| formula | symmetry | case | method | V/N [Å³ per atom] | measured |
|---|---|---|---|---|---|
| monoclinic strontium hafnium zirconium oxide (Sr$_2$Hf$_2$ZrO$_8$) | C2/m | - | DFT-PBEsol | 15.0 | - |
| triclinic C$_{16}$H$_{20}$S$_2$ | P$\bar{1}$ | under 1 GPa | r²SCAN+D3(BJ)-ATM | 8.6 | - |
| BaZn2O3 | Immm | - | DFT-HSE06 | 13.3 | - |
| rhombohedral BiAlO$_3$ | R3c | - | MACE-MPA-0 (machine-learned potential) | 11.6 | - |
| tetragonal Ir$_7$GeSi$_6$ | P4/mmm | - | SevenNet-0 (machine-learned potential) | 14.4 | - |
| tetragonal FeRhPdMn intermetallic | I$\bar{4}$m2 | under 3 GPa | DFT-PBEsol | 13.0 | - |
| NpNi2Ge2 | I4/mmm | - | DFT-PBEsol | 15.5 | - |
| tetragonal barium manganese sulfide (Ba$_3$Mn$_2$S$_6$) | I4/mmm | FM ordering | DFT-PBEsol | 24.1 | - |
| trigonal LaHBrI | P$\bar{3}$m1 | - | rev-vdW-DF2 | 27.4 | - |
| tetragonal Cu$_2$ZnGeTe$_4$ | I$\bar{4}$ | uniaxial strain ε = +0.5% along [001] | DFT-PBEsol | 26.7 | - |
| monoclinic LaYRh$_2$In$_4$ intermetallic | C2/m | under 1.5 GPa | optPBE-vdW | 22.6 | - |
| rhombohedral bismuth telluride (Bi$_8$Te$_3$) | R$\bar{3}$m | - | SevenNet-0+D3(BJ) (machine-learned potential) | 34.0 | - |
| triclinic C$_8$H$_{10}$N$_{14}$O$_4$ | P$\bar{1}$ | -2% biaxial strain parallel to (001) | r²SCAN+D3(BJ) | 9.4 | unstrained C8H10N14O4 (P-1): volume 9.96 Å³/atom (150 K, diffraction) |
| cubic Mg$_6$BiSbN | F$\bar{4}$3m | +1% biaxial strain parallel to (001) | SG4 | 19.8 | - |
| rhombohedral Ag$_6$AsPS$_6$ | R3 | - | PET-MAD-S 1.6 (machine-learned potential) | 21.5 | - |
| tetragonal hafnium oxide (HfO$_2$) | P4$_2$/nmc | uniaxial strain ε = +1.6% along [110] | DFT-HSE06 | 11.0 | unstrained HfO2 (P21/c): volume 11.53 Å³/atom (diffraction) |
| tetragonal Ti$_2$Cr intermetallic | I4/mmm | +1.5% biaxial strain parallel to (001) | SCAN | 15.1 | - |
| SnTeS4 | P1 | - | HSE06+D3 | 24.9 | - |
| triclinic C$_{10}$H$_{12}$Br$_2$CuN$_4$O$_2$ | P$\bar{1}$ | under 4 GPa | HSE06+D3(BJ) | 9.0 | C10H12Br2CuN4O2 (P-1) at ambient pressure: volume 10.84 Å³/atom (123 K, diffraction) |
| tetragonal cobalt platinum titanium silicide (Co$_2$PtTiSi$_2$) | P$\bar{4}$m2 | - | PET-OMat-S (machine-learned potential) | 14.6 | - |
| Fe6BP2 | P-62m | spins ferromagnetic | DFT-PBEsol | 10.3 | - |
| LaCdIn2Al4 | P4/mmm | +1.5% uniaxial strain along [110] | DFT-r2SCAN | 23.3 | - |
| monoclinic Al$_3$Ga$_2$P$_2$As$_3$ | Cm | - | GFN1-xTB (tight binding) | 22.2 | - |
| KVN2 | Fd-3m | - | DFT-r2SCAN | 17.3 | - |